First-principles data

B2 ScAg (Pm-3m) / r2SCAN / lattice constant a: 3.415 Å; vs experiment: a = 3.412 Å (CsCl type, 298 K)
chalcopyrite copper gallium ditelluride / SCAN / lattice constant a: 5.999 Å / c-axis lattice parameter: 11.968 Å; vs experiment: a = 5.99 Å (chalcopyrite, X-ray diffraction)
monoclinic SnGeS3 (P2_1/c) / vdW-DF3-opt2 / lattice constant a: 7.208 Å / b: 10.070 Å / c-axis lattice parameter: 6.890 Å / β angle: 105.08 deg; vs experiment: b = 10.22, c = 6.873 Å (on the paper's own axes)
Heusler alloy Ru2TiGe / r2SCAN / lattice constant a: 6.050 Å; vs experiment: a = 6.034 Å (polycrystal, 300 K, powder X-ray diffraction)
monoclinic molybdenum(III) sulfide (Mo2S3) (P2_1/m) / r2SCAN / lattice constant a: 6.138 Å / b: 3.208 Å / c-axis lattice parameter: 8.693 Å / β angle: 102.66 deg
orthorhombic Al2SiO4(OH)2 (Pnma) / HSE06+D3 / lattice constant a: 8.905 Å / b: 8.462 Å / c-axis lattice parameter: 4.634 Å
orthorhombic disodium metasilicate (Na2SiO3) (Cmc2_1) / B3LYP / lattice constant a: 10.562 Å / b: 6.108 Å / c-axis lattice parameter: 4.849 Å; vs experiment: a = 10.43, b = 6.02, c = 4.81 Å (diffraction, on the paper's own axes)
hexagonal titanium indium carbide (Ti2InC) (P6_3/mmc) / r²SCANh / lattice constant a: 3.122 Å / c-axis lattice parameter: 14.120 Å; vs experiment: a = 3.13, c = 14.06 Å (MAX phase)
trigonal calcium zinc phosphide (CaZn2P2) (P-3m1) / HSE06+D3 / lattice constant a: 3.974 Å / c-axis lattice parameter: 6.680 Å; vs experiment: a = 4.038, c = 6.836 Å (CaAl2Si2 type, X-ray diffraction)
cubic BST 50/50 (BaSrTi2O6) (Fm-3m) / vdW-DF3-opt2 / lattice constant a: 7.900 Å
CaB6 (Pm-3m) / HSEsol / lattice constant a: 4.120 Å; vs experiment: a = 4.15 Å (CaB6 type (D21))
antifluorite diberyllium carbide / BLYP / lattice constant a: 4.345 Å; vs experiment: a = 4.342 Å (fluorite type)
C14 zirconium dialuminide (P6_3/mmc) / B3LYP / lattice constant a: 5.306 Å / c-axis lattice parameter: 8.800 Å; vs experiment: a = 5.282, c = 8.748 Å (Zn2Mg type)
monoclinic Na6Si3OS8 (P2_1/c) / revTPSS / lattice constant a: 6.845 Å / b: 14.448 Å / c-axis lattice parameter: 17.556 Å / β angle: 112.15 deg
calcite-type gallium orthoborate / BLYP / lattice constant a: 4.659 Å / c-axis lattice parameter: 14.608 Å; vs experiment: a = 4.571, c = 14.192 Å (single crystal, 293 K, single-crystal X-ray diffraction)
galena (PbS) (Fm-3m) / r²SCAN+D4 / lattice constant a: 5.951 Å; vs experiment: a = 5.936 Å (galena)